YCo4Ni [P6_3/mmc] | r2SCAN | formation energy from the elements: -0.11 eV atom⁻¹
NaSmS2 [P-3m1] | vdW-DF-cx | cell volume per atom: 24.0 Å³/atom
Mo2Ni3Ga2B2 [Cmmm] | PBE | compression modulus: 200 GPa
Co2FeS6 [Pnnm] | PBE | compression modulus: 134 GPa
LiMgPdSn-type MnFeCoGe | r2SCAN | magnetic moment: 1.01 μ_B/atom; vs measured: saturation moment per atom 1.05 μB (polycrystal, 3 K, vibrating sample magnetometry)
Ba2MnSbO6 [Fm-3m] | PBE | cell volume per atom: 13.6 Å³/atom
sodium lanthanum oxide (NaLaO2) [I4_1/amd] | r²SCAN+rVV10, under hydrostatic pressure | bulk modulus K under hydrostatic loading: 76 GPa
hexagonal trilithium phosphide | DD-RSH-CAM | calculated smallest vertical gap relative to the band gap E_g, both from DD-RSH-CAM: 1.54 eV